Calculated properties

With MACE-MPA-0 (machine-learned potential), we obtain for IrPdSi2 in Pmc2_1, #26 (remark: without LO-TO splitting) a highest-frequency Γ mode without LO–TO splitting of 374 1/cm.
With DFT-PBE, we obtain for Lu6Ni2Ga in Immm, #71 a total magnetic moment per atom of 0.00 μB per atom.
Calculations on Ge3C in P-4m2, #115 with DFT (LDA) yield an enthalpy of formation of 0.56 eV per atom.
Calculations on MgZnSi2O6 in Cm (+1.5% biaxial strain in the (100) plane) with PBE0@PBE yield a calculated minimum vertical band gap of 6.314 eV.
Calculations on ordered Sn0.5Ge0.5O2 in P2_1/c, #14 (-1.5% biaxial strain parallel to (100)) with DFT-PBE yield a longest Ge–neighbour distance in the first coordination sphere of 1.956 angstrom and a strain perpendicular to the (100) plane of 1.076 %.
Calculations on Be8NiZn4 in I4/mmm, #139 with DFT-PBE yield a highest spin moment of any atom of 0.000 Bohr magnetons.
Calculations on H2SeO4 in P212121 with rev-vdW-DF2 yield an electron effective mass of 0.64 m₀.
Calculations on Na2AlBZrO6 in R3m, #160 with DFT-PBE yield an average volume per atom of 13.4 Å^3/atom.
With DFT-PBEsol, we obtain for RuCoSi2 in P4/mmm, #123 a calculated electronic band gap of 0.00 eV.
With DFT-PBEsol, we obtain for CdSnO3 in C2/m, #12 a cell parameter a of 13.94 angstrom, a b of 3.290 angstrom, a c-axis lattice parameter of 6.314 angstrom, a density of 6.638 g/cm^3, a mean distance to the closest neighbouring atom of 2.050 angstrom and an angle between the a and c axes of the conventional cell of 105.3 degrees. Measurements on CdSnO3 (perovskite type, Pnma) find a density of 7.615 g/cm³ (X-ray cell volume).
Calculations on Zr3N2 in R-3c, #167 (-0.5% biaxial strain parallel to (10-10)) with DFT-PBE yield a density of electronic states g(E) within roughly 0.2 eV on either side of the Fermi level of 0.408 states/eV per atom.
With DFT (r2SCAN), we obtain for K6TiVO7 in Pc, #7 a total magnetic moment per atom of 0.07 μB per atom.
Calculations on an ultrathin sheet of TiSSe with WC yield a calculated electronic band gap of 0.42 eV.
Calculations on Ba2OsGaO6 in Fm-3m, #225 with DFT-PBEsol (remark: not the ground state) yield a VRH Poisson's ratio of 0.281, a longitudinal sound velocity vl (polycrystalline) of 5.872 km s⁻¹, a shear sound speed (polycrystalline) of 3.239 km s⁻¹ and a θD from elastic constants of 461.6 K.
With vdW-DF-C09, we obtain for Fe2Co2N in P4/mmm, #123 (P = 2.5 GPa) a density of electronic states g(E) within roughly 0.2 eV on either side of the Fermi level of 0.936 states/eV per atom, a spin polarization P close to the Fermi level of -36.32 % and a highest spin moment of any atom of 2.284 Bohr magnetons.
Calculations on tetragonal LaOCl in P4/nmm with DFT (r2SCAN) yield an average volume per atom of 19.6 Å^3/atom. In the lab, it shows a volume of 19.46 Å³/atom (diffraction).
With DFT-PBE, we obtain for Pb3ZrTi2O9 in Pm, #6 a shortest O nearest-neighbour distance of 1.743 angstrom and a longest O–neighbour distance in the first coordination sphere of 2.125 angstrom.
With DFT-PBE, we obtain for AgCu2Ti in F-43m, #216 a density of 8.030 g/cm^3, a mean distance to the closest neighbouring atom of 2.668 angstrom, a cell parameter a of 6.162 angstrom and a ⟨d⟩ from the Ti site to its 8 NNs of 2.668 angstrom.
With PET-OMat-S (machine-learned potential), we obtain for TaS4 in P4/mcc, #124 a B0 of 60 GPa.
Calculations on B1 RbBr (-1.5% biaxial strain parallel to (110)) with DFT-PBE yield an electron effective mass of 0.38 m₀.
Calculations on Na2HgI4 in I-4 (+1% biaxial strain in the (001) plane) with DFT-PBEsol yield an electron effective mass of 0.40 m₀.
With DFT-PBEsol, we obtain for ScInAlN3 in P3m1, #156 (remark: without LO-TO splitting) a highest-frequency Γ mode without LO–TO splitting of 662 1/cm.
With DFT (LDA), we obtain for ordered In0.5Al0.5P in P3m1, #156 (uniaxially strained by +3% along [1-100], zero transverse strain) (remark: doubtful) an electron effective mass of 0.10 m₀.
With DFT-PBEsol, we obtain for ordered Cd0.5Zn0.5WO4 in P2, #3 (+1.6% biaxial strain parallel to (100)) (remark: doubtful) a directionally averaged hole effective mass (harmonic mean) of 1.089 m₀.